DFT results

Crystal, Symmetry, System, experiment, Theory, Result
kawazulite (Bi2Te2Se), -, -, "band gap 0.29 eV (maximum of Bi2Te3-Bi2Se3 alloy series, near this composition)", r2SCAN meta-GGA, theoretical Eg (direct) 0.497 eV
TaAgCu4, F-43m, -, -, r2SCAN meta-GGA, V/N 13.2 Å^3/atom
K2Li2CuPdS4, Cm, -, -, HSE06 hybrid DFT, theoretical band gap 0.00 eV
A15 V3Pt, Pm-3n, -3% uniaxial strain along [111], "unstrained V3Pt (Pm-3n): band gap 0 eV (a metal, no gap)", MS1, theoretical band gap 0.00 eV
Pb2Sc2S3Po2, P-3m1, -, -, rVV10, min. optical phonon freq. at Γ (imag. as negative) 13.81 cm^-1
KBa2O6Br, Fm-3m, -, -, LDA (VWN), theoretical Eg (direct) 1.474 eV
CO2, P42/mnm, -, "CO2 (Pa-3): volume 14.82 Å³/atom (150 K, diffraction)", optB86b-vdW, V/N 14.0 Å^3/atom
MgMnAu2, Fm-3m, -, -, r2SCAN meta-GGA, net magnetization 1.09 μ_B/atom
carbon ditelluride, P42/mnm, -, -, HSE06+D3, theoretical band gap 1.66 eV
FeIr4Mg3, P4/mmm, -, -, DFT (PBEsol), bulk modulus 178 GPa
CrWN2, Cm, -2.25% biaxial strain in the (001) plane, -, DFT (PBEsol), unit-cell edge length a 4.799 Å; unit-cell parameter b 2.810 Å; lattice parameter c 5.577 Å; crystal density 12.16 g cm⁻³; average nearest-neighbor distance 2.075 Å; shortest center-to-vertex distance in the N coordination polyhedron 2.062 Å
SrAuCuGe2, I-4m2, -, -, HSE06 hybrid DFT, theoretical band gap 0.00 eV
Zn5HgTe6, P1, -, -, PBEsol+D3(BJ), theoretical Eg (direct) 0.254 eV
Cr3W6Re2, C2/m, -, -, r2SCAN meta-GGA, electronic density of states near the Fermi level (within about 0.4 eV) 0.755 states/eV per atom
Cr3AgSe8, C2/m, -, -, r2SCAN meta-GGA, electronic density of states near the Fermi level (within about 0.4 eV) 0.371 states/eV per atom; spin polarization around the Fermi energy 46.01 %; largest single-site spin moment (m_max) 3.050 Bohr magnetons
BaSrNH, Cm, -1% biaxial strain in the (010) plane, -, DFT (PBEsol), V/N 20.1 Å^3/atom